First-principles data

| Formula | Space group | System | Theory | Result | observed |
|---|---|---|---|---|---|
| Li2GeTeO6 | R3 | (0001)-plane biaxial strain: -1% | PBE | a-axis lattice constant 5.010 Å; unit-cell edge length c 13.32 Å; D_calc 5.334 g/cm³; average nearest-neighbour interatomic distance 1.920 Å; minimum first-shell distance around Li 1.954 Å; first-shell Li bond distance (max.) 2.189 Å | unstrained Li2GeTeO6 (R3): a = 5.008, c = 14.342 Å (diffraction) |
| SnGe9 | Imm2 | (100)-plane biaxial strain: -3% | r²SCAN | a-axis lattice constant 4.141 Å; cell parameter along the b axis 19.78 Å; unit-cell edge length c 5.591 Å; D_calc 5.601 g/cm³; average nearest-neighbour interatomic distance 2.424 Å; minimum first-shell distance around Sn 2.568 Å | - |
| MoCr3O8 | Cmmm | under 6 GPa pressure | PBE | a-axis lattice constant 6.326 Å; cell parameter along the b axis 6.423 Å; unit-cell edge length c 5.890 Å; D_calc 5.273 g/cm³; average nearest-neighbour interatomic distance 1.918 Å; minimum first-shell distance around O 1.903 Å | - |
| In2Ga2SeTe3 | Fmm2 | - | PBE | a-axis lattice constant 6.714 Å; cell parameter along the b axis 11.96 Å; unit-cell edge length c 12.08 Å; D_calc 5.689 g/cm³; average nearest-neighbour interatomic distance 2.770 Å | - |
| CrFeBr6 | - | freestanding sheet | PBEsol | a-axis lattice constant 6.366 Å; average nearest-neighbour interatomic distance 2.479 Å; geometric thickness (center to center of the outermost atoms) 2.871 Å | - |
| InGaAl2O6 | P-3m1 | - | PBEsol | a-axis lattice constant 3.163 Å; unit-cell edge length c 11.84 Å; D_calc 5.415 g/cm³; average nearest-neighbour interatomic distance 1.915 Å | - |
| ErV2Fe10 | Immm | - | PBE | a-axis lattice constant 4.673 Å; cell parameter along the b axis 8.395 Å; unit-cell edge length c 8.475 Å | - |
| PbBi2Te4 | I-4m2 | under 3 GPa pressure | PBE | a-axis lattice constant 6.249 Å; unit-cell edge length c 12.37 Å; D_calc 7.803 g/cm³; average nearest-neighbour interatomic distance 3.093 Å; minimum first-shell distance around Te 3.050 Å; first-shell Te bond distance (max.) 3.185 Å | PbBi2Te4 (trigonal, R-3m) at ambient pressure: density = 7.92 g/cm³ |
| La3Ni8Si6 | Fmmm | - | PBE | a-axis lattice constant 5.650 Å; cell parameter along the b axis 9.744 Å; unit-cell edge length c 18.97 Å | - |
| Ag2CuSn | Pmn21 | at 8 GPa | PBEsol | a-axis lattice constant 4.529 Å; cell parameter along the b axis 4.885 Å; unit-cell edge length c 5.700 Å; D_calc 10.48 g/cm³; average nearest-neighbour interatomic distance 2.756 Å; minimum first-shell distance around Cu 2.773 Å | - |
| AuAgHg2 | Pmm2 | - | PBEsol | a-axis lattice constant 3.058 Å; cell parameter along the b axis 4.742 Å; unit-cell edge length c 5.180 Å; D_calc 15.61 g/cm³; average nearest-neighbour interatomic distance 2.932 Å; minimum first-shell distance around Ag 2.928 Å | - |
| GaAlAsSb | Pmm2 | [100] axis strained uniaxially by -1% | PBE | a-axis lattice constant 4.189 Å; cell parameter along the b axis 4.243 Å; unit-cell edge length c 5.998 Å; D_calc 4.570 g/cm³; average nearest-neighbour interatomic distance 2.553 Å; minimum first-shell distance around Al 2.512 Å | - |